First-principles data

Q: What does PBEsol give for P-site C in tetragonal InB₂P₂As in I-4m2, tetragonal (substituted fraction x = 1/10)?
A: The near-Fermi-level density of states (DOS, window half-width ≈ 0.4 eV) is 0.130 states/eV per atom.

Q: What does PBEsol give for hexagonal Sr₃Ca in P6₃/mmc, hexagonal?
A: The calculated band gap Eg is 0.00 eV.

Task: estimate the PBE result for orthorhombic IrWO₅ in Amm2, orthorhombic.
Answer: a-axis lattice constant 3.788 Å, b-axis lattice constant 3.951 Å and c-axis lattice parameter 12.45 Å

Q: What does RPBE give for trigonal Al₃InN₄ in P3m1, trigonal (remark: doubtful: it includes the strain energy of another functional's geometry)?
A: The E_form is -0.80 eV/atom.

Task: estimate the PBE result for monoclinic In₅P₃As₂ in Cm, monoclinic.
Answer: E_form -0.24 eV/atom

Q: What does r2SCAN give for L12 Ni₃Fe?
A: The near-Fermi-level density of states (DOS, window half-width ≈ 0.2 eV) is 0.596 states/eV per atom, the spin polarization ratio near the Fermi energy is -57.71 % and the largest single-site spin moment (m_max) is 3.141 Bohr magnetons.
As measured, it has an ordered moment of 2.75 μB (for Fe, neutron diffraction).

Q: What does PBEsol give for the neutral H interstitial in monoclinic KReO₄ in C2/c, monoclinic (24 atoms per supercell, pure elements as reference)?
A: The ΔEf is 0.91 eV.

Q: What does PBE give for the (11-20) surface of SnSiC2 in R3m (6.7 Å film)?
A: The electron affinity (EA) is 4.53 eV.

Q: What does TPSS give for monoclinic Cd₃MnZn₂O₆ in Cm, monoclinic?
A: The near-Fermi-level density of states (DOS, window half-width ≈ 0.4 eV) is 0.095 states/eV per atom, the spin polarization ratio near the Fermi energy is 63.65 % and the largest single-site spin moment (m_max) is 3.833 Bohr magnetons.

Q: What does PBE+D3(BJ) give for a two-dimensional crystal of monoclinic Bi₂BrI₅ in Cm, monoclinic (1 ML) (remark: doubtful)?
A: The VBM depth below vacuum is 6.55 eV.

Task: estimate the PBEsol result for trigonal GeSiC(11-20) surface in P3m1, trigonal (film thickness 6.6 Å).
Answer: surface energy per unit area 1.20 J/m2

Q: What does SevenNet-0+D3(BJ) (machine-learned potential) give for hexagonal InI₃O₉ in P6₃, hexagonal?
A: The cell volume per atom is 16.0 Å^3/atom.
Experimentally, InI3O9 (P63) has a volume of 15.97 Å³/atom (293 K, diffraction).